First-principles data

| crystal | symmetry | system | theory | remark | result | experiment |
|---|---|---|---|---|---|---|
| AlInAsSb | Pmm2 | on the lattice of AlInPSb | revPBE | - | calculated smallest direct gap 0.453 eV | - |
| NbWS3Te | P3m1 | -1.5% biaxial strain in the (0001) plane | DFT-LDA | - | density of states within about 0.2 eV of the Fermi level 0.483 states/eV per atom | - |
| Sn4SSe7 | C2 | - | HSE06@PBE | - | calculated band gap 2.17 eV | - |
| monoclinic GeSi11 | C2 | - | GGA-PBE | - | volume 20.8 Å³ per atom | - |
| bixbyite Al2O3 | Ia-3 | - | GGA-PBEsol | - | electron effective mass 0.38 electron masses | - |
| rhombohedral boron suboxide | R-3m | [1-100] axis strained uniaxially by -1.6% | GGA-PBEsol | - | volume 7.2 Å³ per atom | unstrained B6O (R-3m): volume 7.37 Å³/atom (diffraction) |
| ZrS2 | Fm-3m | - | GGA-PBEsol | - | lattice constant a 6.183 Å; density 4.365 g/cm³; mean distance to the nearest neighbour 2.677 Å | ZrS2 (phase not stated): density 3.87 g/cm³ (hexagonal) |
| ScInN2 | P3m1 | - | LDA (VWN) | doubtful | hole mass (harmonic mean over directions) 0.606 m_e | - |